{"compound": "Ti3SiO8", "space_group": "#12", "method": "CHGNet 0.3.0 (machine-learned potential)", "cell volume per atom [Å^3/atom]": 10.0}
{"compound": "MgZnNBr", "space_group": "#160", "system": "under 1 GPa", "method": "DFT-LDA", "electron effective mass [m_e]": 0.15}
{"compound": "fcc Cu", "measured": "shear modulus 46 GPa (99.90% pure), Young's modulus 124 GPa (bulk), C11 168.3 GPa (fcc), C12 122 GPa, C44 75.39 GPa (single crystal, 300 K)", "method": "GFN1-xTB (tight binding)", "Hill-averaged shear modulus GH [GPa]": 17.19, "E_Hill [GPa]": 47.78, "c11 [GPa]": 86.68, "c12 [GPa]": 65.09, "c44 [GPa]": 23.47}
{"compound": "rutile WO2", "space_group": "P42/mnm", "measured": "WO2 (P21/c): formation enthalpy -570 kJ/mol (298 K)", "method": "DFT (PBEsol)", "E_f [eV atom⁻¹]": -1.97}
{"compound": "AgMg2GaSe4", "space_group": "#31", "system": "+1.2% biaxial strain parallel to (010)", "method": "CHGNet 0.3.0 (machine-learned potential)", "elastic strain energy [meV atom⁻¹]": 0.875, "avg. in-plane stress (+ = tension) [GPa]": 0.480}
{"compound": "K2NiF4-type Ca2SiO4", "system": "+2% biaxial strain parallel to (110)", "method": "DFT (PBEsol)", "electron effective mass [m_e]": 0.62}
{"compound": "ordered In0.5Ga0.5N", "space_group": "#156", "method": "r2SCAN meta-GGA", "cell volume per atom [Å^3/atom]": 13.4}
{"compound": "CdPbS2", "space_group": "#160", "method": "DFT (PBE)", "cell volume per atom [Å^3/atom]": 30.8}
{"compound": "Ag2AuSn", "space_group": "#6", "method": "DFT (PBEsol)", "DOS near EF (about ±0.2 eV) [states/eV per atom]": 0.287}
{"compound": "hexagonal NiTe", "system": "ε_biax = -1.5% in the (0001) plane, all other strains zero", "method": "DFT (PBEsol)", "wavenumber of the lowest-lying optical phonon at the Brillouin zone centre (negative if imaginary) [cm-1]": 116.4}
{"compound": "FeNiSi2", "space_group": "#4", "system": "ε_biax = -4.5% in the (001) plane, all other strains zero", "method": "MS2", "remark": "doubtful: the gap is so narrow that the bands may be crossed or inverted", "calculated lowest direct bandgap [eV]": 0.185}
{"compound": "BaFe2TiO6", "space_group": "#146", "method": "r2SCAN meta-GGA", "a-axis length [Å]": 5.342, "c-axis lattice parameter [Å]": 14.30, "crystal density [g/cc]": 5.538, "average nearest-neighbor distance [Å]": 2.012, "shortest O–neighbor distance in the first coordination shell [Å]": 1.923, "d_max from O to its first coordination shell [Å]": 2.194}
{"compound": "GaN", "space_group": "#187", "measured": "GaN (wurtzite, P63mc): band gap 3.39 eV (298 K)", "method": "B3LYP", "calculated lowest direct bandgap [eV]": 3.196}
{"compound": "wurtzite ZnS", "space_group": "P63mc", "system": "+1% biaxial strain in the (0001) plane", "measured": "unstrained ZnS (phase not stated): electronic permittivity 5.2 (optical dielectric constant)", "method": "DFT (PBE)", "wavenumber of the lowest-lying optical phonon at the Brillouin zone centre (negative if imaginary) [cm-1]": 67.50, "ε∞ (isotropic average)": 5.853}
{"compound": "PtNi3Si4", "space_group": "Pm", "method": "DFT (PBEsol)", "a-axis length [Å]": 5.230, "lattice constant b [Å]": 3.409, "c-axis lattice parameter [Å]": 5.685, "crystal density [g/cc]": 7.922, "average nearest-neighbor distance [Å]": 2.303, "angle between the a and c axes of the conventional cell [deg]": 90.24}
{"compound": "h-BN", "space_group": "#194", "system": "-2% biaxial strain parallel to (0001)", "measured": "unstrained BN (hexagonal (α-BN), P63/mmc): band gap 6.0 eV (approximate)", "method": "HSE06@PBE", "calculated band-gap energy [eV]": 4.98}
{"compound": "NaSi5", "space_group": "#113", "method": "PET-OMat-S (machine-learned potential)", "Hill-averaged shear modulus GH [GPa]": 46.22, "E_Hill [GPa]": 113.5, "c11 [GPa]": 132.8, "c12 [GPa]": 56.57, "c13 [GPa]": 30.52, "c33 [GPa]": 126.6}
{"compound": "L12 Fe3Pt", "space_group": "#221", "method": "r2SCAN meta-GGA", "remark": "doubtful: it includes the strain energy of another functional's geometry", "E_f [eV atom⁻¹]": -0.13}
{"compound": "Sn3Ge3N8", "space_group": "R3", "method": "PBEsol+D3(BJ)", "remark": "doubtful: it includes the strain energy of another functional's geometry", "E_f [eV atom⁻¹]": 0.03}
{"compound": "In6WO12", "space_group": "#148", "method": "DFT (PBE)", "remark": "doubtful: it includes the strain energy of another functional's geometry", "E_f [eV atom⁻¹]": -1.66}
{"compound": "HfZr4WN6", "space_group": "Pm", "method": "DFT (PBEsol)", "DOS near EF (about ±0.4 eV) [states/eV per atom]": 0.339}
{"compound": "NiPS3", "space_group": "C2/m", "system": "+0.5% biaxial strain in the (001) plane", "measured": "unstrained NiPS3 (monoclinic layered honeycomb, C2/m): ordered moment 1.05 μB (for Ni, quoted from earlier experiment)", "method": "rev-vdW-DF2", "harmonic mean of the directional hole effective masses [m_e]": 0.772, "largest on-site spin moment [μB]": 1.042, "elastic strain energy [meV atom⁻¹]": 0.420, "avg. in-plane stress (+ = tension) [GPa]": 0.884}
{"compound": "Al5InSb6", "space_group": "#157", "system": "-2% biaxial strain parallel to (0001)", "method": "DFT-LDA", "cell volume per atom [Å^3/atom]": 28.6}
{"compound": "V8CN", "space_group": "#123", "system": "under 9 GPa", "method": "r2SCAN meta-GGA", "DOS near EF (about ±0.2 eV) [states/eV per atom]": 1.151}
{"compound": "ordered ReSe1.25S0.75", "space_group": "#8", "method": "r2SCAN+D3(BJ)", "cell volume per atom [Å^3/atom]": 19.7}
{"compound": "marcasite-type CoTe2", "measured": "formation enthalpy -19.5 kcal/mol (measured at 603-723 K, corrected to 298 K with estimated heat capacity change, emf cell)", "method": "SevenNet-l3i5 (machine-learned potential)", "remark": "doubtful: it includes the strain energy of another functional's geometry", "E_f [eV atom⁻¹]": -0.21}
{"compound": "AuSn2Sb2", "space_group": "#21", "method": "r2SCAN meta-GGA", "cell volume per atom [Å^3/atom]": 26.4}
{"compound": "NaLaMn2O6", "space_group": "P4/mmm", "system": "spins ferromagnetic", "method": "DFT (PBEsol)", "largest on-site spin moment [μB]": 2.627}
{"compound": "ordered In0.75Ga0.25P", "space_group": "#215", "system": "in the unit cell of In3GaAs4", "method": "PET-OMat-S (machine-learned potential)", "Hill-averaged shear modulus GH [GPa]": 30.51, "E_Hill [GPa]": 69.67, "c11 [GPa]": 62.52, "c12 [GPa]": 17.37, "c44 [GPa]": 37.32, "Voigt-Reuss-Hill Poisson ratio ν_VRH": 0.142}
{"compound": "W2MoS6", "space_group": "#156", "system": "ε_biax = +3% in the (0001) plane, all other strains zero", "method": "r2SCAN+D3(BJ)", "wavenumber of the lowest-lying optical phonon at the Brillouin zone centre (negative if imaginary) [cm-1]": 19.73}
{"compound": "YAl2Si2", "space_group": "#164", "system": "under 4 GPa", "measured": "YAl2Si2 (P-3m1) at ambient pressure: volume 20.06 Å³/atom (diffraction)", "method": "DFT (PBEsol)", "cell volume per atom [Å^3/atom]": 18.8}
{"compound": "CoCuAl3", "space_group": "#156", "system": "-2% biaxial strain parallel to (11-20)", "method": "DFT (PBEsol)", "cell volume per atom [Å^3/atom]": 13.4}